{"formula": "SrCu4As2", "sg": "R-3m", "case": "(10-14) surface plane", "xc": "r2SCAN+rVV10", "work function [eV]": 3.8}
{"formula": "SrRh4Si3", "sg": "P4/mmm", "xc": "r2SCAN", "phonon-limited resistivity at 300 K [μΩ cm]": 16}
{"formula": "MnTiO3", "sg": "R3c", "xc": "r2SCAN+U", "free path beyond which half of the heat is carried at 300 K by the Boltzmann equation in r2SCAN+U [nm]": 39.6, "share of the heat-carrying phonons' scattering that is by four-phonon collisions at 300 K by the Boltzmann equation in r2SCAN+U [%]": 5.4}
{"formula": "LuMg2Ir", "sg": "Cmcm", "xc": "the Boltzmann equation for a metal (r2SCAN, scaled by Ziman's formula, with PBEsol's spin-orbit correction)", "phonon-limited resistivity at 77 K by Ziman's formula in r2SCAN, with any correction for spin-orbit coupling [μΩ cm]": 4.38}
{"formula": "AcSiSe3", "sg": "P21/c", "xc": "r2SCAN, of the electrons alone, at long wavelengths", "birefringence": 0.029, "refractive index": 2.519}
{"formula": "hexagonal FeInO3", "sg": "P63/mmc", "xc": "r2SCAN", "volume [Å³/atom]": 12, "measured": "volume 11.67 Å³/atom (296 K, diffraction)"}
{"formula": "Bi3SbSe6", "sg": "P21/m", "xc": "r2SCAN+rVV10", "density [g/cm³]": 6.94, "energy above competing phases [meV/atom]": 24, "cohesive energy [eV/atom]": 3.04}
{"formula": "ScPtZn", "sg": "Cmcm", "case": "(001) surface plane", "xc": "r2SCAN", "work function [eV]": 4.0}
{"formula": "alpha-AgAlO2", "xc": "an optimally tuned hybrid (PBE-based)", "tuned share of exact exchange at short range [%]": 31.0, "spread of the Wannier function that it's tuned on [Å²]": 0.88}
{"formula": "Y2ScN3", "sg": "P-3m1", "xc": "HSE06", "lattice thermal conductivity along a at 300 K by the Boltzmann equation in HSE06 [W/(m K)]": 12.73, "lattice thermal conductivity along b at 300 K by the Boltzmann equation in HSE06 [W/(m K)]": 12.73, "lattice thermal conductivity along c at 300 K by the Boltzmann equation in HSE06 [W/(m K)]": 11.95, "free path beyond which half of the heat is carried at 300 K by the Boltzmann equation in HSE06 [nm]": 22.2, "mean lattice thermal conductivity with one isotope of each element at 300 K by the Boltzmann equation in HSE06 [W/(m K)]": 12.47, "share of the heat-carrying phonons' scattering that is by four-phonon collisions at 300 K by the Boltzmann equation in HSE06 [%]": 8.7}
{"formula": "Sc3WO7", "sg": "C2221", "xc": "Meep, on r2SCAN+U with the gap of HSE06", "wire-grid extinction ratio at 248 nm [dB]": 17.5, "wire-grid transmittance at 248 nm [%]": 56}
{"formula": "Tl2CdSnTe4", "sg": "I-42m", "xc": "r2SCAN", "shear modulus [GPa]": 12, "Young's modulus [GPa]": 31}